Calculated properties

Formula  Symmetry  Method  Remark  Result  experiment
chalcopyrite MgSiAs2  -  the RPA on formation and cohesion (on r²SCAN's orbitals)  from grey As  formation energy by the RPA -0.41 eV per atom  -
tetragonal ZnCN2  I-42d  r²SCAN, at 300 K with vibrations  -  volume at 300 K with vibrations by r2SCAN 13.13 Å³ per atom  volume = 13.16 Å³/atom (293 K, diffraction)
TbFeO3  Pnma  r²SCAN+U  4f moments left out  largest atomic moment 3.93 μB; magnetisation 0.00 T; lead of parallel spins over the best other order -210 meV per magnetic atom  ordered moment = 8.6 μB (for Tb, 1.5 K, total of two non-collinear modes, neutron diffraction), saturation magnetisation = 0.0137 T (orthorhombically distorted perovskite)
hexagonal SrZnSi  P63/mmc  r²SCAN+rVV10  -  energy of formation -0.5 eV per atom  -
V2NH  R-3m  DFT-r2SCAN  -  density 6.06 g/cm³; energy above competing phases -3 meV/atom; cohesive energy 4.97 eV/atom; states at Fermi level 0.42 per eV per atom  -
tetragonal SeI2  P42/mnm  optB86b-vdW  -  volume 40 Å³ per atom  -
(001)-oriented orthorhombic Mn2ZnN surface  Cmcm  DFT-r2SCAN  -  work function 4.1 eV  -
LiLa2ReO6  P21/c  DFT-r2SCAN  -  density 7.53 g/cm³; energy above competing phases 35 meV/atom; cohesive energy 6.26 eV/atom  -
rhombohedral ordered Hg0.2Cd0.8S  R3m  HSE06+D3  -  net moment 0.0 μB per atom  -
trigonal SrMn2As2  P-3m1  DFT-r2SCAN  -  largest atomic moment 4.07 μB; magnetisation 0.00 T; lead of parallel spins over the best other order -304.5 meV per magnetic atom  ordered moment = 3.6 μB (trigonal CaAl2Si2-type, for Mn, neutron diffraction)
orthorhombic Ag2GeTeS2  Cmc21  DFT-r2SCAN  -  net moment 0.0 μB per atom  -
tetragonal MgAu2SnS4  P-42m  AFQMC on cohesion (against r²SCAN)  -  correction by AFQMC to the cohesive energy 0.06 eV per atom  -
orthorhombic Zn3V2O8  Cmce  the RPA on the volume (on r²SCAN's orbitals)  -  volume by the RPA 11.25 Å³ per atom  -
(105)-oriented orthorhombic Y3SiTe2 surface  Immm  r²SCAN+rVV10  -  surface energy 0.8 J/m²  -
tetragonal Zr8N5  P-4m2  DFT-r2SCAN  -  net moment 0.0 μB per atom  -
Rb2GeTe4  P21/c  HSEsol  -  calculated band gap 1.9 eV  -
orthorhombic YCoGe2  Cmcm  DFT-r2SCAN  -  net moment 0.0 μB per atom  -
(102)-oriented tetragonal V5Mn4Os surface  P4/mmm  DFT-r2SCAN  -  surface energy 2.6 J/m²  -
orthorhombic SrCaLa3AlO8  Amm2  DFT-HSE06  -  energy of formation -3.2 eV per atom  -
B1 BaO  -  DFT-HSE06  -  calculated least direct gap 3.32 eV; calculated band gap with spin-orbit coupling 3.28 eV  smallest direct gap = 3.98 eV (NaCl type, single crystal, 2 K, direct gap at X point), band gap = 3.95 eV
monoclinic Zn2TiON2  P21  DFT-r2SCAN  -  density 5.15 g/cm³; energy above competing phases -11 meV/atom; cohesive energy 4.61 eV/atom  -
rhombohedral MnFe3Si4  R3  r²SCAN+DMFT at 600 K with a fixed double counting  -  magnetic ions' share of the states at the poorer edge of the gap by DMFT, taken as 0 if there is no gap or a wide band sets it 0.00 %; mean lasting moment of the Fe atoms by DMFT 0.17 μB  -
tetragonal ScNi4As2  P42/mnm  DFT-r2SCAN  -  volume 13 Å³ per atom  -
α-Ga4GeO8  C2/m  DFT-r2SCAN  -  density 5.65 g/cm³; energy above competing phases 1 meV/atom; cohesive energy 4.94 eV/atom  -